First-principles data

| formula | space group | system | theory | remark | ω_max(Γ) [cm-1] | expt. |
|---|---|---|---|---|---|---|
| MoSSe | Cm | - | GFN1-xTB (tight binding) | doubtful: it relaxed to a cell whose proportions differ from the given one's by over 8%; without LO-TO splitting | 370 | MoSSe (Janus 2H-type monolayer, P3m1): highest zone-centre phonon = 444 cm⁻¹ (monolayer, 10 K, Raman) |
| AuCuF6 | R-3 | +1.5% shear strain between [0001] and [11-20] | DFT-LDA | doubtful: it relaxed to a cell whose proportions differ from the given one's by over 8%; without LO-TO splitting | 545 | - |
| SnTiSr2O6 | C2/m | - | GGA-PBEsol | without LO-TO splitting | 782 | - |
| Pd2ZrLaSb2 | P-3m1 | - | GGA-PBEsol | without LO-TO splitting | 183 | - |
| K2FCl | R-3m | - | GGA-PBEsol | without LO-TO splitting | 198 | - |
| InZr3 | Pm-3n | - | PET-OMAD-S (machine-learned potential) | without LO-TO splitting | 202 | - |
| Cd2Hg2Se3Te | Pm | -0.75% biaxial strain in the (100) plane | PET-OMAD-S+D3(BJ) (machine-learned potential) | without LO-TO splitting | 201 | - |
| ZnBeTe2 | P-4m2 | +1.6% uniaxial strain along [110] | GGA-PBEsol | without LO-TO splitting | 466 | - |
| SnTi2Sr3O9 | P-3m1 | - | MACE-MPA-0 (machine-learned potential) | without LO-TO splitting | 784 | - |
| Sn3Pt2S8Se2 | P3m1 | - | PET-OMat-S+D3(BJ) (machine-learned potential) | without LO-TO splitting | 347 | - |
| Mo3SSe2Te3 | P3m1 | - | r²SCAN+rVV10 | without LO-TO splitting | 362 | - |
| AuCs5O2Se | P4/mmm | - | DFT-LDA | without LO-TO splitting | 609 | - |